cubic ordered SnSe0.75S0.25 (space group No. 221)
functional: GW (G0W0 from PBEsol)
remark: doubtful: the gap is so narrow that the bands may be crossed or inverted
theoretical lowest direct band-gap energy E_dir: 0.092 eV
expt.: SnSe0.75S0.25 (alloy, Pnma): band gap 0.94 eV (300 K)

wurtzite AlSb (space group P63mc), -1.5% biaxial strain in the (0001) plane
functional: PBE+D3(BJ)
theoretical lowest direct band-gap energy E_dir: 1.255 eV
expt.: unstrained AlSb (zincblende, F-43m): smallest direct gap 2.3 eV (0 K, at zone centre)

monoclinic ordered Ga0.625Al0.375N (space group No. 8), +2% [001] uniaxial strain
functional: DFT (PBE)
theoretical lowest direct band-gap energy E_dir: 2.571 eV

K2SeBr6 (space group Fm-3m), +2.25% biaxial strain in the (001) plane, other dimensions held
functional: DFT (PBE)
theoretical lowest direct band-gap energy E_dir: 1.986 eV

tetragonal ordered Cd0.8Hg0.2Te (space group No. 82)
functional: DFT (LDA)
theoretical lowest direct band-gap energy E_dir: 0.245 eV
expt.: Cd0.8Hg0.2Te (alloy, F-43m): band gap 1.05 eV (300 K, optical transmission)

rhombohedral ordered In1.5Ga0.5O3 (space group No. 146)
functional: HSE06@PBE
theoretical lowest direct band-gap energy E_dir: 2.752 eV

MgZn5S6 (space group Cm), at 2 GPa
functional: PBE0@PBE
theoretical lowest direct band-gap energy E_dir: 4.199 eV

Sc6AlN7 (space group C2/m)
functional: hybrid DFT (HSE06)
theoretical lowest direct band-gap energy E_dir: 1.778 eV